Computed values

We ran r²SCAN+rVV10 on V2O5 [P1] and found that its V/N is 13 Å³/atom. When V2O5 (Pmmn) is measured, the volume is 12.91 Å³/atom (diffraction). We ran r2SCAN on Sr2Ag2Ge [C2/c] and found that its modulus of rigidity is 18.6 GPa, its E is 49.2 GPa, its lateral contraction ratio ν is 0.32, its volumetric mass density is 5.97 g/cc, its B is 46.4 GPa and its universal anisotropy factor AU is 0.74.